{"formula": "cubic MgO", "sg": "Fm-3m, no. 225", "xc": "mBJ", "calculated bandgap [eV]": 6.5, "observed": "band gap 7.7 eV (rock salt)"}
{"formula": "monoclinic SnTaTe4", "sg": "P2/m, no. 10", "xc": "revPBE", "calculated bandgap [eV]": 0.0}
{"formula": "(11-20)-oriented trigonal ordered In0.5Ga0.5P surface", "sg": "P3m1, no. 156", "case": "8.0 Å thick film", "xc": "PBEsol", "calculated bandgap [eV]": 1.6, "observed": "bulk In0.5Ga0.5P (alloy, F-43m): band gap 1.9 eV (298 K, direct, random alloy (disordered Ga/In))"}
{"formula": "Ga2AlN3", "sg": "Imm2", "case": "(010) surface, 18.9 Å film", "xc": "HSE06@PBE", "calculated bandgap [eV]": 3.5, "observed": "Ga2AlN3 (alloy, P63mc): band gap 4.09 eV (film, photoluminescence peak)"}
{"formula": "(101)-oriented defect stannite Ga2ZnS4 surface", "case": "13.9 Å thick film", "xc": "PBE+D3(BJ)", "calculated bandgap [eV]": 2.1}
{"formula": "trigonal HfTe2", "sg": "P-3m1, no. 164", "case": "atomically thin sheet, N = 5 layers", "xc": "PBE+D3(BJ)", "calculated bandgap [eV]": 0.0}
{"formula": "(010)-oriented monoclinic TiHfSiGe surface", "sg": "Pm, no. 6", "case": "12.9 Å thick film", "xc": "PBEsol", "calculated bandgap [eV]": 0.0}
{"formula": "tetragonal AlSc2YN4", "sg": "I4/mmm, no. 139", "xc": "HSE06", "calculated bandgap [eV]": 1.4}
{"formula": "trigonal Al3Ga5N3As5", "sg": "P3m1, no. 156", "xc": "HSE06", "calculated bandgap [eV]": 0.0}
{"formula": "Pt2GeSi", "sg": "Pmc21", "case": "(010) surface, 12.0 Å film", "xc": "PBEsol", "calculated bandgap [eV]": 0.0}
{"formula": "RbTlCl3", "sg": "Fm-3m", "xc": "PBEsol", "calculated bandgap [eV]": 0.7}
{"formula": "polar orthorhombic HfO2", "sg": "Pca21, no. 29", "xc": "AM05", "calculated bandgap [eV]": 4.2, "observed": "HfO2 (phase not stated): band gap 6.0 eV (gate dielectric)"}
{"formula": "LaTe", "case": "(001) slab, t ≈ 10 Å, outermost La atoms replaced with Y", "xc": "WC", "calculated bandgap [eV]": 0.0}
{"formula": "AlTaO4", "sg": "C2/m", "case": "(001) surface, 12.3 Å film", "xc": "HSE06@PBE", "calculated bandgap [eV]": 5.8}
{"formula": "GaAs", "case": "(10-10) film, about 10 Å thick, with Sb for the outermost As", "xc": "r2SCAN", "calculated bandgap [eV]": 0.4}
{"formula": "(110)-oriented orthorhombic ordered Si1.5Ge0.5C surface", "sg": "C2221, no. 20", "case": "13.7 Å thick film", "xc": "PBE", "calculated bandgap [eV]": 0.6}
{"formula": "cadmoselite (CdSe)", "xc": "HSE06@PBE", "calculated bandgap [eV]": 1.3, "observed": "band gap 1.7 eV (hexagonal)"}
{"formula": "Sn2Ge2H", "case": "atomically thin sheet", "xc": "PBE+D3(BJ)", "calculated bandgap [eV]": 0.0}
{"formula": "(001)-oriented eta-Sn4Au surface", "sg": "Ccce, no. 68", "case": "9.8 Å thick film", "xc": "PBE", "calculated bandgap [eV]": 0.0}
{"formula": "(100)-oriented orthorhombic ZnGeN2 surface", "sg": "Pna21, no. 33", "case": "8.2 Å thick film", "xc": "HSE06@PBE", "calculated bandgap [eV]": 2.4, "observed": "bulk ZnGeN2 (orthorhombic, Pna21): band gap 3.3 eV"}
{"formula": "zincblende GaP", "sg": "F-43m, no. 216", "xc": "HSE06@PBE", "calculated bandgap [eV]": 2.3, "observed": "band gap 2.25 eV (p-type)"}
{"formula": "orthorhombic PdS2", "case": "atomically thin sheet, 1-layer", "xc": "rev-vdW-DF2", "calculated bandgap [eV]": 1.3, "observed": "bulk PdS2 (Pbca): band gap 0.7 eV"}
{"formula": "C49 TiSi2", "sg": "Cmcm", "case": "(110) surface, 10.3 Å film", "xc": "PBE", "calculated bandgap [eV]": 0.0, "observed": "bulk TiSi2 (C49, Cmcm): band gap 0 eV (metallic, no gap)"}
{"formula": "monoclinic Sn3Ge5S4Se4", "sg": "Pm, no. 6", "case": "atomically thin sheet, 1-layer", "xc": "PBE0@PBE", "calculated bandgap [eV]": 1.9}